DFT results

RbLaTiO4 (I4mm) (-2.4% biaxial strain in the (100) plane) was studied in DFT-PBEsol, where its cell volume per atom equals 15.6 Å^3/atom.
Within rev-vdW-DF2, Cu2SeBr2 (#47) is found to have a near-Fermi-level density of states (DOS, window half-width ≈ 0.2 eV) of 0.874 states/eV per atom.
Within DFT (r2SCAN), CdNiSe2 (#160) is found to have a magnetization M of 0.40 Bohr magnetons per atom.
Within DFT (r2SCAN), Pb2SnTiO6 (Fm-3m) (at 6 GPa) is found to have a calculated smallest valence-to-conduction band gap at the same k-point of 3.178 eV.
InGaS2 (#187) (+3% isotropic strain within the (0001) plane) was studied in r2SCAN+rVV10, where its calculated smallest valence-to-conduction band gap at the same k-point equals 0.959 eV.
α-Ti (#194) (+0.5% isotropic strain within the (0001) plane) was studied in DFT-PBE, where its lowest zone-center optical phonon frequency (negative if imaginary) equals 134.1 cm^-1.
Within DFT (r2SCAN), Ba3Ru2SnO9 (#65) is found to have a near-Fermi-level density of states (DOS, window half-width ≈ 0.4 eV) of 0.207 states/eV per atom, a spin polarization ratio near the Fermi energy of -61.07 % and a maximum atom-resolved spin moment of 1.214 μB.
Within SCAN, BaPbTi2O6 (#38) (+1.5% isotropic strain within the (001) plane) is found to have a strain energy per atom of 5.889 meV/atom and a half-trace of the in-plane stress tensor (compression negative) of 4.931 GPa.
Within DFT-PBE, Mg3Al2O6 (#160) is found to have an average electron effective mass of 0.35 m_e.
In experiments on GaAs (P63mc), the highest zone-centre phonon is 267 cm⁻¹ (nanostructure, Raman scattering at room temperature). Within PET-OMAD-S (machine-learned potential), wurtzite GaAs (P63mc) (remark: without LO-TO splitting) is found to have a maximum zone-center phonon frequency (no LO-TO splitting) of 255 cm^-1.
When NaF (Fm-3m) is measured, the shear modulus is 30.7 GPa and the Young's modulus is 77 GPa (polycrystal, 298 K). When NaF (cubic, Fm-3m) is measured, the Poisson's ratio is 0.24 (polycrystal, 293 K). Within DFT (LDA), NaF (#216) is found to have a Hill shear modulus of 6.01 GPa, an E_Hill of 17.20 GPa, a ΔE relative to the B1 phase of 145.1 meV/atom and a Poisson's ratio (Hill) of 0.432.
TiPtS4 (#12) was studied in DFT (r2SCAN) (remark: doubtful: it includes the strain energy of another functional's geometry), where its formation energy per atom equals -0.92 eV atom⁻¹.